Compound & Symmetry & System & Method & Remark & Maximum zone-center phonon frequency (no LO-TO splitting) [cm^-1] & measured \\
\hline
HfSSe & P2/m & - & PET-OMat-S+D3(BJ) (machine-learned potential) & without LO-TO splitting & 314 & - \\
ordered Si$_{0.5}$Ge$_{0.5}$ & R$\bar{3}$m & -1.5% isotropic strain within the (11$\bar{2}$0) plane & Tersoff (force field) & without LO-TO splitting & 522 & Si0.5Ge0.5 (diamond-type random alloy, Fd-3m): highest zone-centre phonon = 490 cm⁻¹ (film, 300 K, Raman scattering) \\
TiRu2Al & P4/mmm & - & PBEsol & without LO-TO splitting & 367 & - \\
Pd$_2$PSb$_2$Br & P2$_1$ & - & PET-OMat-S (machine-learned potential) & without LO-TO splitting & 283 & - \\
PtS$_2$ & P$\bar{3}$m1 & - & r²SCAN+rVV10 & doubtful: it relaxed to a cell whose proportions differ from the given one's by over 8%; without LO-TO splitting & 344 & PtS2 (P-3m1): highest zone-centre phonon = 343 cm⁻¹ (film, Raman) \\
ZnSe & - & lattice fixed to that of ZnS & PBEsol & without LO-TO splitting & 267 & unstrained ZnSe (zinc blende, F-43m): highest zone-centre phonon = 205 cm⁻¹ (powder, 300 K, Raman scattering) \\
AgAl & P-6m2 & +2.4% biaxial strain in the (0001) plane, other dimensions held & EAM (force field) & doubtful: it relaxed to a cell whose proportions differ from the given one's by over 8%; without LO-TO splitting & 223 & - \\
ThPt$_3$ & Pm$\bar{3}$m & - & SevenNet-0 (machine-learned potential) & without LO-TO splitting & 127 & - \\
As$_2$S$_3$ & - & freestanding sheet, uniaxial strain of +2% in the sheet plane, transverse to the shortest primitive vector & PBEsol & without LO-TO splitting & 398 & - \\
Li$_2$TaNbO$_6$ & R$\bar{3}$ & biaxially strained by +3% in the (0001) plane, cell otherwise fixed & PBE & without LO-TO splitting & 840 & - \\
Li$_4$SiO$_4$ & Cmcm & - & PBEsol & without LO-TO splitting & 922 & - \\
rock-salt ScN & - & - & PBE & without LO-TO splitting & 283 & ScN (Fm-3m): highest zone-centre phonon = 340.7 cm⁻¹ (film, spectroscopic ellipsometry) \\
PtPb$_2$ & P$\bar{3}$m1 & lattice fixed to that of PtSb$_2$ & PBE+D3(BJ) & without LO-TO splitting & 136 & - \\
Mg2SSe & P3m1 & +1% uniaxial strain along [0001] & PBEsol & without LO-TO splitting & 330 & - \\
Mg2InAl3O8 & R-3m & - & SevenNet-l3i5 (machine-learned potential) & without LO-TO splitting & 669 & - \\
TiW & Cmmm & -1% isotropic strain within the (001) plane & EAM (force field) & without LO-TO splitting & 286 & - \\